Formula; Symmetry; Case; Functional; Remark; Result; measured
Na2MgSi2O6; R-3; -; MACE-MPA-0 (machine-learned potential); -; "elastic constant C44 19.41 GPa; Poisson's ratio (Hill average) 0.257; longitudinal speed of sound in a polycrystal 6.056 km/s; transverse speed of sound in a polycrystal 3.466 km/s; elastic Debye temperature 494.6 K"; -
MnFeSi; P63/mmc; -; MACE-MPA-0 (machine-learned potential); -; elastic constant C44 37.36 GPa; -
NaLiSc2Te4; P4/mmm; -; PET-OMAD-S (machine-learned potential); -; "elastic constant C44 20.66 GPa; Poisson's ratio (Hill average) 0.262; longitudinal speed of sound in a polycrystal 4.132 km/s; transverse speed of sound in a polycrystal 2.347 km/s; elastic Debye temperature 263.9 K"; -
PdCo5; P-6m2; -; SevenNet-l3i5 (machine-learned potential); -; elastic constant C44 61.59 GPa; -
BiVAl2O6; R3; -; PET-OMat-S (machine-learned potential); -; "elastic constant C44 64.40 GPa; Poisson's ratio (Hill average) 0.300; longitudinal speed of sound in a polycrystal 6.432 km/s; transverse speed of sound in a polycrystal 3.437 km/s; elastic Debye temperature 519.8 K"; -
Ta3RuC2; P63/mmc; -; MACE-MPA-0 (machine-learned potential); -; "elastic constant C44 121.0 GPa; Poisson's ratio (Hill average) 0.289; longitudinal speed of sound in a polycrystal 5.423 km/s; transverse speed of sound in a polycrystal 2.955 km/s; elastic Debye temperature 417.7 K"; -
manganese ditelluride; Pa-3; -; DFT-PBE; -; "elastic constant C44 20.30 GPa; largest spin moment on one atom 3.461 μB; Poisson's ratio (Hill average) 0.277; longitudinal speed of sound in a polycrystal 3.396 km/s; transverse speed of sound in a polycrystal 1.885 km/s; elastic Debye temperature 214.1 K"; ordered moment 5 μB (cubic, for Mn, 4.2 K)
BP; P63/mmc; -; DFT (LDA); doubtful; "elastic constant C44 7.94 GPa; Poisson's ratio (Hill average) 0.234"; BP (F-43m): Poisson's ratio 0.15 (polycrystal, derived from nanoindentation modulus and X-ray bulk modulus)
Mg2GeZnO4; P4mm; -; SevenNet-l3i5 (machine-learned potential); -; "elastic constant C44 1.14 GPa; Poisson's ratio (Hill average) 0.291"; -
TiSnS2Se2; P3m1; -; MACE-MPA-0+D3(BJ) (machine-learned potential); -; elastic constant C44 5.82 GPa; -
C40 tungsten disilicide; -; -; DFT-PBE; -; elastic constant C44 138.2 GPa; -
NbP; I41md; -; AM05; -; "elastic constant C44 107.8 GPa; Poisson's ratio (Hill average) 0.266; longitudinal speed of sound in a polycrystal 7.343 km/s; transverse speed of sound in a polycrystal 4.146 km/s; elastic Debye temperature 550.3 K"; C44 109 GPa (tetragonal non-centrosymmetric, single crystal, 77 K, ultrasound pulse-echo)
ordered Ge0.2Si0.8C; R3m; -; PET-OMat-S (machine-learned potential); -; elastic constant C44 148.7 GPa; -
ordered Hf0.25Zr0.75N; R-3m; -; PET-OMat-S (machine-learned potential); -; "elastic constant C44 159.4 GPa; Poisson's ratio (Hill average) 0.269; longitudinal speed of sound in a polycrystal 6.870 km/s; transverse speed of sound in a polycrystal 3.863 km/s; elastic Debye temperature 558.7 K"; -
ordered In0.5Ga0.5As0.5Sb0.5; P3m1; -; DFT-PBE; -; "elastic constant C44 20.60 GPa; Poisson's ratio (Hill average) 0.272; Vickers hardness (empirical estimate) 3.653 GPa; longitudinal speed of sound in a polycrystal 3.822 km/s; transverse speed of sound in a polycrystal 2.139 km/s; elastic Debye temperature 228.3 K"; -
InBAs2; P-4m2; -; PET-OMat-S (machine-learned potential); -; "elastic constant C44 43.01 GPa; Poisson's ratio (Hill average) 0.298; Vickers hardness (empirical estimate) 5.227 GPa; longitudinal speed of sound in a polycrystal 4.689 km/s; transverse speed of sound in a polycrystal 2.514 km/s; elastic Debye temperature 303.6 K"; -
scandium arsenate; I41/a; -; MACE-MPA-0 (machine-learned potential); -; "elastic constant C44 37.43 GPa; Poisson's ratio (Hill average) 0.334; longitudinal speed of sound in a polycrystal 7.003 km/s; transverse speed of sound in a polycrystal 3.497 km/s; elastic Debye temperature 528.2 K"; -
Hf2ZrS3Se3; P3m1; -; PET-MAD-S 1.6+D3(BJ) (machine-learned potential); -; "elastic constant C44 9.45 GPa; Poisson's ratio (Hill average) 0.216"; -
ScNbC2; R-3m; -; MACE-MPA-0 (machine-learned potential); -; elastic constant C44 145.3 GPa; -
HfPtSi; F-43m; -; rVV10; -; "elastic constant C44 74.23 GPa; Poisson's ratio (Hill average) 0.331; longitudinal speed of sound in a polycrystal 4.506 km/s; transverse speed of sound in a polycrystal 2.264 km/s; elastic Debye temperature 281.4 K"; -
Sc6SnB2Sb; P4/mmm; -; PET-OMAD-S (machine-learned potential); -; elastic constant C44 60.27 GPa; -
Al6PAs5; P3m1; -; MACE-MPA-0 (machine-learned potential); -; elastic constant C44 30.14 GPa; -
B2 cobalt aluminide; Pm-3m; in the CoFe lattice; DFT-PBEsol; -; "elastic constant C44 165.3 GPa; largest spin moment on one atom 0.000 μB; Poisson's ratio (Hill average) 0.242; longitudinal speed of sound in a polycrystal 7.824 km/s; transverse speed of sound in a polycrystal 4.567 km/s; elastic Debye temperature 679.2 K"; unstrained CoAl (Pm-3m): Debye temperature 630 K (calorimetric, adiabatic low-temperature calorimetry)
ordered SnSi1.5Ge0.5C2; Cm; -; SevenNet-l3i5 (machine-learned potential); -; "elastic constant C44 65.01 GPa; Poisson's ratio (Hill average) 0.295; Vickers hardness (empirical estimate) 10.17 GPa; longitudinal speed of sound in a polycrystal 6.798 km/s; transverse speed of sound in a polycrystal 3.664 km/s; elastic Debye temperature 497.7 K"; -
ordered Ga0.5Al0.5Sb0.25As0.75; R3m; -; PET-MAD-S 1.6 (machine-learned potential); -; elastic constant C44 34.15 GPa; -
ScZnInC2; P-4m2; -; PET-OMAD-S (machine-learned potential); -; "elastic constant C44 25.06 GPa; Poisson's ratio (Hill average) 0.286"; -
Y2Si3N4O3 melilite; -; -; MACE-MPA-0 (machine-learned potential); -; "elastic constant C44 75.96 GPa; Poisson's ratio (Hill average) 0.266; longitudinal speed of sound in a polycrystal 8.305 km/s; transverse speed of sound in a polycrystal 4.691 km/s; elastic Debye temperature 678.7 K"; -
HfAlC2; P4/mmm; -; PET-OMat-S (machine-learned potential); -; "elastic constant C44 106.2 GPa; Poisson's ratio (Hill average) 0.248; longitudinal speed of sound in a polycrystal 6.583 km/s; transverse speed of sound in a polycrystal 3.811 km/s; elastic Debye temperature 558.6 K"; -
Y4MnFe3Si4; P-4m2; -; PET-OMat-S (machine-learned potential); -; "elastic constant C44 46.62 GPa; Poisson's ratio (Hill average) 0.254; longitudinal speed of sound in a polycrystal 5.263 km/s; transverse speed of sound in a polycrystal 3.023 km/s; elastic Debye temperature 382.3 K"; -
W3ZrS3Se5; P3m1; -; GFN1-xTB (tight binding); -; elastic constant C44 10.87 GPa; -
GeAlAsSe; P4/mmm; -; PET-OMat-S (machine-learned potential); -; "elastic constant C44 32.52 GPa; Poisson's ratio (Hill average) 0.251; longitudinal speed of sound in a polycrystal 4.969 km/s; transverse speed of sound in a polycrystal 2.865 km/s; elastic Debye temperature 346.8 K"; -
B2 AgMg; Pm-3m; -; DFT-PBEsol; -; elastic constant C44 62.36 GPa; C44 49.4 GPa (beta', single crystal, 200 K)